At the PBEsol level, the (101) surface plane of collapsed tetragonal calcium iron arsenide (space group I4/mmm) (11.0 Å thick) (remark: doubtful) shows an average distance from each atom to its closest neighbor of 2.407 Å, a film thickness t from the outermost nuclear positions of 10.13 Å and a shortest interatomic contact of 2.221 Å.
At the rev-vdW-DF2 level, the (110) surface plane of RuPdZnPb (space group P4mm) (4.6 Å thick) shows an E_vac − EF of 4.33 eV.
According to PET-MAD-S 1.6 (machine-learned potential), Ba3CaF4Cl4 (space group I4mm) has a mean atomic volume of 22.2 A^3/atom.
At the MS2 level, ScIn3N4 (space group Pm-3m) shows a Hill-averaged shear modulus GH of 108.5 GPa, a Hill-averaged Young's modulus of 272.2 GPa, an enthalpy of mixing ΔH_mix from the Fm-3m end members InN and ScN of 41.25 meV/atom, a ν (Hill average) of 0.254, an aggregate compressional wave velocity VP of 6.627 km/s and a vt (polycrystal) of 3.804 km/s.
At the rev-vdW-DF2 level, Mg2GeSiN4 (space group P21) (remark: doubtful: it includes the strain energy of another functional's geometry) shows a formation energy from the elements of -1.03 eV atom⁻¹.
According to r²SCAN+rVV10, TiMoS4 (space group P-6m2) (remark: doubtful) has a density of electronic states g(E) within roughly 0.4 eV on either side of the Fermi level of 0.173 states/eV per atom.
At the r2SCAN level, bromine at the sulfur position in orthorhombic palladium disulfide (1 out of 16) shows a density of electronic states g(E) within roughly 0.4 eV on either side of the Fermi level of 0.219 states/eV per atom.
At the PBE level, potarite (PdHg) (space group P4/mmm) shows a density of electronic states g(E) within roughly 0.4 eV on either side of the Fermi level of 0.318 states/eV per atom.
At the r2SCAN level, an atomically thin sheet of Sn6TeSSe10 shows an average distance from each atom to its closest neighbor of 2.694 Å, a separation of the outermost nuclei along the surface normal of 3.503 Å, a lattice constant a of 6.656 Å, a b-axis lattice constant of 11.55 Å, a mean interatomic distance between sulfur and its 3 nearest neighbouring atoms of 2.602 Å and a mean interatomic distance between tellurium and its 3 nearest neighbouring atoms of 2.908 Å.
At the rSCAN level, InAlN2 (space group Pmn21) shows a mean atomic volume of 12.7 A^3/atom.
According to PET-OMat-S (machine-learned potential), InGa3S6 (space group R3) has a Hill-averaged shear modulus GH of 21.80 GPa, a Hill-averaged Young's modulus of 59.68 GPa, a maximum phonon frequency at Γ (simulation cell) of 341.4 cm^-1, an enthalpy of mixing ΔH_mix from the R-3c end members In2S3 and Ga2S3 of 10.51 meV/atom, a ν (Hill average) of 0.369 and an aggregate compressional wave velocity VP of 4.922 km/s.
At the r2SCAN level, a neutral vacant calcium site (next to 8 Al and 4 As) in Ca2Al3As3 (space group P4mm) (32-atom supercell) shows a density of electronic states g(E) within roughly 0.4 eV on either side of the Fermi level of 0.289 states/eV per atom.
According to PBEsol, the (10-11) surface of CoAlO3 (space group R-3) (7.9 Å film) has an ionization potential (IP) of 5.81 eV.
At the PBEsol level, a neutral vacant tantalum site in TaWN2 (space group Pmm2) (32-atom supercell) shows a density of electronic states g(E) within roughly 0.4 eV on either side of the Fermi level of 0.265 states/eV per atom.
According to PET-MAD-S 1.6 (machine-learned potential), the (100) surface of LiCu3 (space group I4/mmm) (7.3 Å film) has a specific surface energy of 1.35 J/m^2.
According to rev-vdW-DF2, a neutral iodine-on-bromine antisite defect in NiBrI (space group R3m) (24-atom supercell) has a maximum site-projected spin moment of 1.231 μ_B.
At the r²SCAN0 level, aluminium thiophosphate (space group I-4) shows a calculated largest energy gap near the Fermi level of 4.550 eV and a calculated highest occupied to lowest unoccupied eigenvalue gap of 4.550 eV.
At the PBEsol level, the (111) surface of Cr (space group Im-3m) (7.3 Å film) shows a density of electronic states g(E) within roughly 0.2 eV on either side of the Fermi level of 0.947 states/eV per atom.
At the PBE level, the (010) surface plane of Sc2InAlN4 (space group C2/m) (6.4 Å thick) shows an electron affinity of 3.45 eV.
According to PBEsol, BaAu2 (space group P6/mmm) has a mean atomic volume of 27.5 A^3/atom. Experiment gives it a volume of 27.44 Å³/atom (diffraction).
At the r2SCAN level, manganese at the cobalt position in costibite cobalt sulfoantimonide (1 out of 8) shows a density of electronic states g(E) within roughly 0.4 eV on either side of the Fermi level of 0.230 states/eV per atom, an electron spin polarization in an energy window around EF of -35.21 %, a net magnetic moment of the simulation cell (spin only) of 1.584 μ_B and a maximum site-projected spin moment of 2.023 μ_B.
At the PBE level, the (10-10) surface plane of stumpflite (PtSb) (7.3 Å thick) shows an E_vac − EF of 4.58 eV.
At the PET-MAD-S 1.6 (machine-learned potential) level, the (11-20) surface plane of MgZnO2 (space group P3m1) (9.9 Å thick) shows a specific surface energy of 1.35 J/m^2.
At the PBE level, tellurium at the arsenic position (site 2 of 5) in Al6As5Sb (space group P3m1) (1 out of 20) (remark: doubtful) shows a substitutional energy of 1.03 eV.